DFT results

TiSi2GeO8 [P-1] by DFT-PBEsol => hole mass (harmonic mean over directions) 1.464 m_e, shear modulus (Hill average) 155.1 GPa, Young's modulus (Hill average) 387.5 GPa, Poisson's ratio (Hill average) 0.249, longitudinal speed of sound in a polycrystal 9.873 km/s
Al2SbP [R3m], ordered Pm structure with 50% unlike-atom pairs by HSE06@PBE => computed band gap 1.06 eV
TiPd2Zn [P4/mmm], +3% biaxial strain in the (001) plane, other dimensions held by RPBE => density of states within about 0.2 eV of the Fermi level 0.976 states/eV per atom, mean Fermi velocity 2.698 10⁵ m/s, energy relative to the unstrained cell 23.70 meV/atom, mean in-plane stress, positive in tension 7.493 GPa
HfZrNb2O8 [Pmm2], +1% biaxial strain in the (001) plane by DFT-r2SCAN (remark: doubtful: the average over energy may be far from the value at the Fermi level itself, and can even change the other way) => density of states within about 0.4 eV of the Fermi level 0.488 states/eV per atom
PbSb2O6-type strontium metaantimonate by DFT-PBE => lowest optical phonon at the zone centre (negative if imaginary) 117.4 cm⁻¹, mean electronic relative permittivity 3.459
zinc-blende ZnS by PET-OMat-S (machine-learned potential) => volume 20.2 Å³ per atom; vs lab value: volume 20.51 Å³/atom (diffraction)
NiPtCo2Fe2 [Amm2] by EAM (force field) => bulk modulus 199 GPa
GeSi11 [P3m1] by WC => computed band gap 0.46 eV
HgMgS2 [R3m] by rev-vdW-DF2 => computed band gap 0.24 eV
tantalum phosphide [P-6m2], -2.25% biaxial strain parallel to (11-20) by DFT-PBE => density of states within about 0.2 eV of the Fermi level 0.157 states/eV per atom, mean Fermi velocity 4.137 10⁵ m/s, energy relative to the unstrained cell 20.13 meV/atom, mean in-plane stress, positive in tension -8.850 GPa
NiCoIn [P63/mmc], at 8 GPa by DFT-PBE => computed band gap 0.00 eV
VZrHfN3 [Imm2] by DFT-PBEsol => magnetic moment 0.19 μB per atom
Al6EuLi6 [C2/m] by PBE+U => largest spin moment on one atom 6.740 μB
manganese telluride [P63/mmc], at p = 1 GPa by DFT-PBEsol => lattice constant a 3.957 Å, lattice constant c 6.184 Å, density 7.229 g/cm³, mean distance to the nearest neighbour 2.759 Å; vs lab value: MnTe (NiAs type, P63/mmc) at ambient pressure: a = 4.12, c = 6.7 Å (composition may deviate from nominal); MnTe (hexagonal, P63/mmc) at ambient pressure: density 6.2 g/cm³
Sc2AlN3 [P-3m1] by DFT-PBEsol => density 4.310 g/cm³, mean distance to the nearest neighbour 2.153 Å, lattice constant a 3.075 Å, lattice constant c 7.475 Å, mean distance from the Al site to its 6 nearest neighbours 2.103 Å
hcp gold [P63/mmc] by r2SCAN+rVV10 => computed band gap 0.00 eV; vs lab value: Au (phase not stated): band gap 0 eV (a metal, no gap)
Mg9Co2K [P6/mmm] by MACE-MPA-0 (machine-learned potential) => elastic constant C44 27.25 GPa, Poisson's ratio (Hill average) 0.284, longitudinal speed of sound in a polycrystal 4.317 km/s, transverse speed of sound in a polycrystal 2.370 km/s, elastic Debye temperature 273.4 K
SnCuAg [I4mm], at p = 4 GPa by DFT-r2SCAN => density of states within about 0.2 eV of the Fermi level 0.273 states/eV per atom, mean Fermi velocity 10.85 10⁵ m/s
Ta6Cr3Fe3C2 [Imm2] by DFT-PBE => formation energy -0.32 eV per atom
Mo4Cr4CN7 [P3m1], +2% biaxial strain in the (0001) plane by MACE-MPA-0 (machine-learned potential) => energy relative to the unstrained cell 14.72 meV/atom, mean in-plane stress, positive in tension 12.08 GPa
MoTiTe4 [P-6m2], [11-20], [0001] shear strain component = +4.5% by r2SCAN+SOC => density of states within about 0.2 eV of the Fermi level 0.240 states/eV per atom
B2 CoFe [Pm-3m], at 1.5 GPa by DFT-PBEsol => density of states within about 0.2 eV of the Fermi level 0.725 states/eV per atom, mean Fermi velocity 3.849 10⁵ m/s, spin polarisation near the Fermi level -57.26 %, largest spin moment on one atom 2.734 μB; vs lab value: CoFe (Pm-3m) at ambient pressure: ordered moment 2.9 μB (for Fe)
ZrSi2C3 [P3m1] by DFT (LDA) => formation energy -0.03 eV per atom
Mo2S3Se [P3m1], +1% uniaxial strain along [1-100] by PBE+D3(BJ) => mean transverse strain -0.179 %
Ga2Sc2YN5 [R3m] by DFT-PBE => density 5.648 g/cm³, mean distance to the nearest neighbour 2.231 Å, lattice constant a 3.215 Å, lattice constant c 38.26 Å, mean distance from the Ga site to its 6 nearest neighbours 2.205 Å
SnTi2Pb3O9 [Cm], [001], [010] shear strain component = +4.5% by optB86b-vdW (remark: doubtful) => electron effective mass 1.22 electron masses
PtNiGe2 [P21/m], +1.5% biaxial strain in the (001) plane by MACE-MPA-0 (machine-learned potential) => volume 15.6 Å³ per atom
ReWS2Te2 [P-6m2] by DFT-r2SCAN => density of states within about 0.2 eV of the Fermi level 0.399 states/eV per atom
SiGe [Amm2], -1.2% biaxial strain in the (100) plane by PET-MAD-S 1.6 (machine-learned potential) => volume 21.0 Å³ per atom
Fe2ZrHfSi2 [P-62m] by SevenNet-l3i5 (machine-learned potential) => bulk modulus 181 GPa
GaBP2 [P3m1] by MACE-MPA-0 (machine-learned potential) (remark: without LO-TO splitting) => highest zone-center phonon 517 cm⁻¹
gallium nitride [I-4m2], same cell size and shape as MnN by revPBE => computed band gap 2.85 eV; vs lab value: unstrained GaN (P63mc): band gap 3.3 eV (0 K, direct)